Calculated properties

MgZnO2 [R-3m], +1.5% uniaxial deformation along [11-20] by DFT-LDA → atomic volume 9.2 Å3/atom
SnHfO4 [P-421m] by r²SCAN+rVV10 → mh* (harmonic average over directions) 1.689 m0
Sn3S4Se2 [P3m1] by revPBE → mh* (harmonic average over directions) 0.659 m0
Ta2O5 [Pmm2], +3% uniaxial deformation along [010] by HSE06@PBE → theoretical VBM–CBM gap 3.76 eV; vs measured: unstrained Ta2O5 (phase not stated): band gap = 3.9 eV
SrZnRuO4 [I4mm] by MACE-MPA-0 (machine-learned potential) → formation energy per atom -1.51 eV/atom
AlGa3N4 [Cm] by HSE06@PBE → theoretical VBM–CBM gap 3.93 eV; vs measured: AlGa3N4 (alloy, P63mc): band gap = 3.95 eV (film, 106 nm, 300 K, spectroscopic ellipsometry)
AuSb2 [Fm-3m] by PET-MAD-S 1.6 (machine-learned potential) (remark: without LO-TO splitting) → maximum zone-center phonon frequency (no LO-TO splitting) 96 cm-1
ZrTiSi4 [F222] by GGA-PBEsol → D(E) averaged from about 0.2 eV below to about 0.2 eV above EF 0.350 states/eV per atom